orthorhombic CoCu2Al [Immm], +1.5% (001) biaxial strain by EAM (force field) -> volume per atom 13.1 Å³/atom
tetragonal MnFeCo6 [P4/mmm] by SevenNet-l3i5 (machine-learned potential) -> volume per atom 10.7 Å³/atom
fct FePt by PET-OMat-S (machine-learned potential) -> volume per atom 13.0 Å³/atom; vs experimental value: volume 13.80 Å³/atom (diffraction)
monoclinic Ti2SiO6 [C2] by PBEsol -> volume per atom 16.8 Å³/atom
SnNb3Ge4 [Pmm2] by MACE-MPA-0 (machine-learned potential) -> volume per atom 20.6 Å³/atom
ScSbSe2Te [R3m], -0.8% biaxial strain in the (0001) plane by PBE+D3(BJ) -> volume per atom 26.1 Å³/atom
fluorite CdF2 by SevenNet-0 (machine-learned potential) -> volume per atom 13.7 Å³/atom; vs experimental value: volume 13.03 Å³/atom (diffraction)
monoclinic SnGeS2Te2 [Pm], under 3 GPa pressure by PBE+D3 -> volume per atom 23.9 Å³/atom
tetragonal Pb2HfTaO6 [P4/mmm] by MACE-MPA-0 (machine-learned potential) -> volume per atom 14.0 Å³/atom
orthorhombic Pb3ZrTi2O9 [Pmm2], -1% (100) biaxial strain by r2SCAN -> volume per atom 13.4 Å³/atom
tetragonal Ga4AlN5 [I-4m2], -0.75% (100) biaxial strain by PBEsol -> volume per atom 11.2 Å³/atom
orthorhombic IrNiGe2 [Pmn21] by PBE -> volume per atom 15.2 Å³/atom